compound, symmetry, method, volume [Å³ per atom], experiment
tetragonal Ge₄Sn, No. 119, DFT (PBEsol), 25.1, -
tetragonal lanthanum tantalate (LaTaO₄), No. 115, DFT (PBE), 12.7, LaTaO4 (Cmc21): volume = 13.70 Å³/atom (diffraction)